First-principles data

Crystal & Space group & Functional & Result & experiment \\
\hline
scandium oxyhydroxide & Cmc2$_1$, orthorhombic & r²SCAN+rVV10 & formation energy -2.9 eV/atom & ScO(OH) (orthorhombic): formation enthalpy -1093.3 kJ/mol, or -2.8328 eV/atom (298 K) \\
CaInSbTe & P3m1, trigonal & r²SCAN+rVV10 & computed band gap 0.9 eV & - \\
ZnHfN$_2$ & P3m1, trigonal & r²SCAN & electron mass in the lightest direction 0.75 mₑ; electron mass in the heaviest direction 4.33 mₑ; density-of-states mass of the electrons 7.40 mₑ; electrons' distance to the next band at their edge 2.08 eV; electrons' least distance to the next band, among the states near their edge 1.73 eV; hole mass in the lightest direction 0.44 mₑ & - \\
perovskite BaZrS3 & Pnma & r²SCAN & volume 25 Å³/atom & - \\
Sr$_2$TeCl$_2$ & P$\bar{3}$m1, trigonal & r²SCAN+rVV10 & formation energy -2.6 eV/atom & - \\
KSn$_2$ & P6$_3$/mmc, hexagonal & r²SCAN & volume 31 Å³/atom & - \\
Li$_2$YP$_2$ & I4/mmm, tetragonal & r²SCAN & density 3.33 g/cm³; energy above competing phases 210 meV/atom; cohesive energy 3.80 eV/atom; states at Fermi level 0.41 per eV per atom & - \\
Na$_2$GeTe$_3$ & Cmc2$_1$, orthorhombic & r²SCAN+rVV10 & computed band gap 1.1 eV & - \\
ScIrSn4 & P4/nbm & r²SCAN & net magnetic moment 0.0 μB/atom & - \\
Tl$_2$Hg$_2$ZnSe$_4$ & C2/c, monoclinic & r²SCAN+rVV10 & net magnetic moment 0.0 μB/atom & - \\
LaRe$_6$Ge$_2$ & P4/mmm, tetragonal & r²SCAN & density 15.18 g/cm³; energy above competing phases 80 meV/atom; states at Fermi level 0.43 per eV per atom & - \\
K$_4$ZnAs$_2$ & R$\bar{3}$m, rhombohedral & HSE06 & computed least direct gap 1.44 eV & - \\
NaMnZnGe2 & P4/nmm & r²SCAN & density 5.07 g/cm³; energy above competing phases 61 meV/atom; cohesive energy 2.81 eV/atom; states at Fermi level 0.34 per eV per atom & - \\
bismuth oxyiodate & Pca2$_1$, orthorhombic & r²SCAN, static, by perturbation theory & powder's static d 8.87 pm/V; static d for like polarisations in the best direction 15.11 pm/V & - \\
NaTaN2 & R-3m & r²SCAN & density 8.10 g/cm³; energy above competing phases -166 meV/atom; cohesive energy 5.77 eV/atom & - \\
rubidium germanium chloride & R3c, rhombohedral & HSE06 & computed band gap 3.9 eV & RbGeCl3 (P21/m): optical gap 3.9 eV (powder, UV-visible absorption edge) \\